| formula | space group | system | experimental value | method | remark | result |
|---|---|---|---|---|---|---|
| SrLa₂Au | P4mm | - | - | PBEsol+D3(BJ) | - | electronic DOS in a window of about ±0.2 eV centered on the Fermi energy 1.098 states/eV per atom |
| PtAl₇ | Fm-3m | - | - | rev-vdW-DF2 | - | calculated electronic band gap 0.00 eV |
| ZrTi2PdO | I4/mcm | - | - | SevenNet-l3i5 (machine-learned potential) | without LO-TO splitting | maximum zone-center phonon frequency (no LO-TO splitting) 444 1/cm |
| Cs2SbF5 | Cmcm | - | - | LDA | doubtful: it includes the strain energy of another functional's geometry | enthalpy of formation -2.82 eV atom⁻¹ |
| YZrPtPd | F-43m | - | - | BLYP | - | electronic DOS in a window of about ±0.2 eV centered on the Fermi energy 0.871 states/eV per atom; avg. Fermi velocity v_F 3.963 10⁵ m/s |
| Zr₂NbIr₂ | Immm | same cell size and shape as Zr₂NbCo₂ | - | PBEsol | without LO-TO splitting | maximum zone-center phonon frequency (no LO-TO splitting) 335 1/cm |
| Ca₂GeSe₄ | Ama2 | - | - | r2SCAN | - | average high-frequency dielectric constant 5.899; zero-frequency electronic refractive index (directional average) 2.429 |
| HfTeHBr | Cm | - | - | HSE06+D3 | - | calculated electronic band gap 2.19 eV |
| ZrTiSnS₆ | P3m1 | uniaxial [11-20] strain of -1% | - | PET-OMAD-S+D3(BJ) (machine-learned potential) | - | lowest zone-centre optic mode frequency (negative when imaginary) 34.33 1/cm |
| RuGa₂ | Fddd | +2% (100) biaxial strain, out-of-plane dimension fixed | - | r2SCAN | - | strain energy E_s 14.64 meV atom⁻¹; mean in-plane normal stress in the tension-positive convention 7.958 GPa |
| SrMnGe | P4/nmm | uniaxial [001] strain of +1% | - | PBEsol | - | net spin moment 0.73 μ_B/atom |
| TaTi₂MoP₄ | Pmm2 | - | - | r2SCAN | - | volume 15.3 Å³/atom |
| AlP | P4₂/mnm | - | AlP (F-43m): band gap = 2.43 eV | HSE06 | - | calculated electronic band gap 2.52 eV |
| Rb₃ICl₂F₆ | C2/m | - | - | vdW-DF2 | doubtful: it relaxed to a cell whose proportions differ from the given one's by over 8% | volume 27.9 Å³/atom |
| BaSr₅SSe₃Te₂ | Cm | uniaxial [100] strain of -1.6% | - | r2SCAN | - | calculated electronic band gap 2.22 eV |
| Nb₂Cr₃Mo | R-3m | under biaxial strain of +0.5% in the (0001) plane | - | HSE06 | - | volume 14.5 Å³/atom |
| MgHgSi₂As₄ | I-4 | - | - | PBEsol | - | CBM effective mass 0.07 mₑ |
| MgZr2Rh | P4mm | - | - | r2SCAN | - | electronic DOS in a window of about ±0.2 eV centered on the Fermi energy 0.464 states/eV per atom; avg. Fermi velocity v_F 4.213 10⁵ m/s; unscreened plasma energy averaged over polarisation directions 3.509 eV; unscreened plasma energy in the basal plane 3.644 eV; c-axis Drude plasma frequency 3.223 eV; bulk resistivity × MFP, directional mean 20.36 10⁻¹⁶ Ω m² |
| InGa₃P₃Sb | R3m | - | - | PET-OMAD-S (machine-learned potential) | without LO-TO splitting | maximum zone-center phonon frequency (no LO-TO splitting) 353 1/cm |
| chalcopyrite MgSiN₂ | - | - | MgSiN2 (Pna21): Poisson's ratio = 0.246 (powder), longitudinal speed of sound = 10.33 km/s (polycrystal), transverse speed of sound = 5.99 km/s (polycrystal), Debye temperature = 900 K (polycrystal, from elastic constants) | r2SCAN | - | elastic constant C33 214.6 GPa; elastic constant C44 184.4 GPa; Poisson's ratio (Hill) 0.262; v_L (polycrystal) 10.28 km/s; polycrystalline transverse sound velocity 5.837 km/s; Θ_D (elastic) 881.2 K |
| Li₂BaCaAs₂ | P-3m1 | - | - | AM05 | - | enthalpy of formation -0.99 eV atom⁻¹ |
| SrNi | P6₃/mmc | same cell size and shape as BaNi | - | HSE03 | without LO-TO splitting | maximum zone-center phonon frequency (no LO-TO splitting) 223 1/cm |
| AgCu₂GaO₄ | I-42m | - | - | HISS | - | highest spin moment of any atom 0.791 μ_B |
| Mg₂SiO₄ | P-3m1 | under biaxial strain of +3% in the (0001) plane | unstrained Mg2SiO4 (Fd-3m): highest zone-centre phonon = 834 cm⁻¹ (Raman) | PBEsol | without LO-TO splitting | maximum zone-center phonon frequency (no LO-TO splitting) 947 1/cm |
| V₂WMo | Fm-3m | at 3 GPa | - | LDA | - | electronic DOS in a window of about ±0.2 eV centered on the Fermi energy 0.643 states/eV per atom; avg. Fermi velocity v_F 6.865 10⁵ m/s |
| Ca3Ag2 | Immm | - | - | MS0 | - | enthalpy of formation -0.26 eV atom⁻¹ |
| Bi₂Pd | Fm-3m | - | Bi2Pd (I4/mmm): volume = 24.46 Å³/atom (diffraction) | r2SCAN | - | volume 26.3 Å³/atom |
| chalcopyrite CdGeAs₂ | - | uniaxial [110] strain of +3%, laterally clamped | unstrained CdGeAs2 (I-42d): highest zone-centre phonon = 273.7 cm⁻¹ (room-temperature micro-Raman) | GAM | without LO-TO splitting | maximum zone-center phonon frequency (no LO-TO splitting) 230 1/cm |
| SeS₂ | C2 | uniaxial [010] strain of +1.5%, laterally clamped | - | r2SCAN+D3(BJ) | - | average nearest-neighbor distance ⟨d_NN⟩ 2.109 angstrom; shortest Se–neighbor distance in the first coordination shell 2.233 angstrom; longest center-to-vertex distance in the Se coordination polyhedron 2.233 angstrom |
| CaMg2S3 | Immm | - | - | PBEsol | doubtful | CBM effective mass 0.44 mₑ |
| Cd₂Zn₃STe₄ | R3m | - | - | LDA | - | volume 28.3 Å³/atom |
| Hf₂MnIr | Fm-3m | - | - | r2SCAN | - | unit-cell parameter a 6.401 angstrom; ρ_calc 15.30 g cm⁻³; average nearest-neighbor distance ⟨d_NN⟩ 2.772 angstrom |